DFT results

At the DFT-HSE06 level, Mo2RhNi (P4/mmm) shows a formation enthalpy of 0.0 eV per atom.
According to DFT-PBEsol, LaCaPS (#166) has a formation enthalpy of -1.6 eV per atom.
At the SOGGA level, barium titanium sulfide (#99) (remark: doubtful) shows a formation enthalpy of -1.7 eV per atom.
According to DFT (LDA), SrCuSi2 (#63) (remark: doubtful: it includes the strain energy of another functional's geometry) has a formation enthalpy of -0.4 eV per atom.
At the RPA@r2SCAN level, Au3In (#139) shows a formation enthalpy of -0.1 eV per atom.
According to DFT-HSE06, RbInTe (Cmcm) (remark: doubtful: it includes the strain energy of another functional's geometry) has a formation enthalpy of -0.8 eV per atom.
At the SCAN level, Ba2ZrSnO6 (P4/mmm) shows a formation enthalpy of -3.1 eV per atom.
According to DFT-r2SCAN, ErOCl (P4/nmm) (remark: doubtful: the cell isn't fully relaxed) has a formation enthalpy of -3.2 eV per atom. Measurements on ErOCl (R-3m) find a formation enthalpy of -1003 kJ/mol (powder, 298 K, oxide melt drop solution calorimetry).
According to PET-OMAD-S (machine-learned potential), BaMg6Ag2Au2 (Amm2) has a formation enthalpy of -0.4 eV per atom.
At the SevenNet-l3i5 (machine-learned potential) level, La2NOCl (#156) shows a formation enthalpy of -2.5 eV per atom.
At the DFT-PBEsol level, Lu2Pt5Si2 (#123) shows a formation enthalpy of -1.1 eV per atom.
According to GAM, TaWRh4Ni2 (C2) (remark: doubtful: it includes the strain energy of another functional's geometry) has a formation enthalpy of -0.3 eV per atom.